First-principles data

rutile OsO2 / r2SCAN / local spin moment on Os: 0.00 μ_B
C14 YOs2 (P63/mmc) / BEEF-vdW / local spin moment on Os: 0.00 μ_B
CsOs2O6 (Fd-3m) / B3LYP / local spin moment on Os: 0.91 μ_B
orthorhombic perovskite NaOsO3 / PBE+D3 / local spin moment on Os: 0.74 μ_B [experimental value: ordered moment 1 μB (perovskite, for Os)]
LaOs2 (P63/mmc) / HSE06 / local spin moment on Os: 0.20 μ_B